Simulation summary

| compound | space group | theory | average volume per atom [Å³/atom] | experiment |
|---|---|---|---|---|
| CoMgIn$_3$ | Pm-3m, no. 221 | PET-OMat-S (machine-learned potential) | 24.8 | - |
| AcCuTeO$_6$ | P312, no. 149 | MACE-MPA-0 (machine-learned potential) | 14.3 | - |
| AgCu$_2$GaS$_4$ | Fmm2, no. 42 | PET-OMat-S (machine-learned potential) | 19.7 | - |
| V2Mo3Cr4 | P-3m1 | GGA-PBEsol | 12.9 | - |
| SrPbZnReO6 | I-4 | GGA-PBEsol | 12.5 | - |
| LaYSn$_2$ | Pm, no. 6 | GGA-PBEsol | 28.9 | - |
| GaAl$_2$B$_2$N$_5$ | Imm2, no. 44 | GGA-PBEsol | 8.6 | - |
| GdYSc$_2$O$_6$ | Pmn2$_1$, no. 31 | HSE06 | 12.3 | - |
| Fr3RbCu4 | Pmmm | r²SCAN | 40.0 | - |
| Mn3ReAl2 | Amm2 | r²SCAN | 12.1 | - |
| TaPt$_2$Se$_2$S$_3$Te | Cm, no. 8 | rev-vdW-DF2 | 21.2 | - |
| HfZrS$_2$Te$_2$ | P2/m, no. 10 | r²SCAN+rVV10 | 27.0 | - |
| hcp elemental barium | - | GGA-PBEsol | 57.6 | Ba (Im-3m): volume 63.44 Å³/atom (300 K, diffraction) |
| RhIr$_3$ | Fmmm, no. 69 | r²SCAN+SOC | 14.1 | - |
| yttrium hypocarbide (Y$_2$C) | Fd-3m, no. 227 | r²SCAN+SOC | 23.1 | Y2C (R-3m): volume 22.71 Å³/atom (diffraction) |
| CdHg2Zn3Te6 | Pmm2 | r²SCAN | 31.9 | - |
| Mg$_2$Y$_2$Pd$_8$SnPb$_3$ | Cm, no. 8 | r²SCAN | 18.8 | - |
| Ca$_4$Zn$_3$Sn | R-3m, no. 166 | r²SCAN | 25.4 | - |
| Zn$_2$SnGeAs$_4$ | I-4, no. 82 | SOGGA11 | 24.1 | - |
| Cd$_4$SSe$_2$Te | Amm2, no. 38 | GGA-PBEsol | 28.5 | - |
| Au2SeSO8 | P-4, tetragonal | SOGGA | 14.1 | - |
| InAl$_3$P$_3$Sb | Cm, no. 8 | GGA-PBEsol | 23.7 | - |
| Ti$_3$W$_4$ | Fmm2, no. 42 | r²SCAN | 16.2 | - |
| Ta2Ir5RuSi4 | I4/mmm | GGA-PBEsol | 13.7 | - |
| Ag$_2$HgSiSeTe$_3$ | Cm, no. 8 | r²SCAN | 30.1 | - |
| K$_2$Mg$_2$Si$_2$O$_7$ | P-31m, no. 162 | GGA-PBEsol | 11.3 | - |
| ScHfRuCo | F-43m | r²SCAN | 15.9 | - |
| MgLaRhSi2 | I-4m2 | GGA-PBEsol | 18.4 | - |
| Ba2CrF6 | Cmce | r²SCAN | 15.6 | - |
| Hg8S6TeSe | Cm | Stillinger-Weber (force field) | 26.4 | - |
| Mo$_2$Sn$_2$Se$_7$S | Pm, no. 6 | rev-vdW-DF2 | 23.2 | - |
| Cs$_3$Rb$_2$CuBi$_2$ | R-3m, no. 166 | r²SCAN | 44.3 | - |